La3GaIn2 [P4/mmm]; DFT-HSE06; theoretical bandgap: 0.00 eV
orthorhombic RuB2, +1% (010) biaxial strain, out-of-plane dimension fixed; DFT-PBEsol; ρ(300 K): 31.3 μΩ cm; vs measured: unstrained RuB2 (orthorhombic layered, puckered boron honeycomb, Pmmn): resistivity = 22.5 μΩ cm (315 K, electrical transport)
KBaV2O6 [Fm-3m]; DFT-PBEsol; ΔEf: -2.53 eV per atom
Ti3Mo2 [I4/mmm]; DFT-HSE06; ΔEf: 0.00 eV per atom